formula  symmetry  functional  remark  K0 [GPa]  experiment
BaCuSb  P-6m2  DFT-PBEsol  -  51  -
AlB3P2Sb2  Cmm2, orthorhombic  DFT-PBEsol  -  104  -
La-Ti-Pd compound LaTiPd2  P4/mmm, tetragonal  DFT-PBEsol  -  111  -
Ag-La-Cu-Ga compound AgLaCuGa2  I-4m2, tetragonal  MACE-MPA-0 (machine-learned potential)  -  70  -
Hf2Mn  I4/mmm  PET-OMat-S (machine-learned potential)  -  116  -
ordered FrRb3Te1.5Se0.5  Fmm2, orthorhombic  PET-MAD-S 1.6 (machine-learned potential)  -  12  -
BGa2NP2  Cm, monoclinic  PET-MAD-S 1.6 (machine-learned potential)  -  129  -
Zn-Cu-Al compound Zn2CuAl  Cmmm, orthorhombic  DFT-PBEsol  -  102  -
CdHg2SeTe2  P3m1, trigonal  DFT-PBEsol  -  44  -
CoPt4  I4/m  MACE-MPA-0 (machine-learned potential)  -  254  -
YMg3Pt4Sb4 (yttrium magnesium platinum antimonide)  P-43m, cubic  PET-OMAD-S (machine-learned potential)  -  97  -
Pb3S4Se2Sn3  P3m1, trigonal  DFT-PBEsol  -  58  -
Ag-Cu-Sn compound Ag2CuSn  Imm2, orthorhombic  DFT-PBEsol  -  107  -
Mo-Ru-Hg compound MoRuHg  I4mm, tetragonal  hybrid DFT (HSE06)  -  162  -
MgZr2O5 (magnesium zirconium oxide)  Cmcm, orthorhombic  rigid-ion Morse (force field)  -  162  -
MgRhPdZn  F-43m  PET-MAD-S 1.6 (machine-learned potential)  -  134  -
Na  P6_3/mmc, hexagonal  DFT-PBEsol  -  8  Na (Im-3m): bulk modulus = 6.42 GPa
Cs2I4Se  I4/mmm, tetragonal  DFT-PBEsol  -  8  -
As2In7P2Sb3  I-4m2, tetragonal  PET-MAD-S 1.6 (machine-learned potential)  -  52  -
AlB2-type B2Ti  -  DFT (r2SCAN)  -  260  bulk modulus = 250 GPa (single crystal, 300 K, rectangular parallelepiped resonance)
NaBaLaI6  P3  MACE-MPA-0 (machine-learned potential)  -  21  -
MnCo2In  Fm-3m  hybrid DFT (HSE06)  doubtful  89  -
ordered AgHgPSe1.5S2.5  P1, triclinic  PET-OMAD-S+D3(BJ) (machine-learned potential)  -  45  -
Zr-Pt-Ga compound ZrPt2Ga  P6_3/mmc, hexagonal  PET-MAD-S 1.6 (machine-learned potential)  -  173  -
AuPdIn2  Pm  SevenNet-0 (machine-learned potential)  doubtful  72  -
Lu-Ru-Ir-Ga compound LuRuIrGa2  I-4m2, tetragonal  hybrid DFT (HSE06)  -  139  -
As4O7  P-1, triclinic  MACE-MPA-0+D3(BJ) (machine-learned potential)  -  34  -
Hf-Cr-Rh compound Hf2CrRh  P4/mmm, tetragonal  PET-OMat-S (machine-learned potential)  -  155  -
Mg3Sn2Te5 (magnesium tin telluride)  C2/m, monoclinic  PET-OMAD-S (machine-learned potential)  -  45  -
HgCd4STe4  R3m  Stillinger-Weber (force field)  -  46  -
CSi2  C2/m  DFT-PBEsol  -  134  -
ordered BaZr0.5Ti0.5N2  I-4, tetragonal  optB88-vdW  -  90  -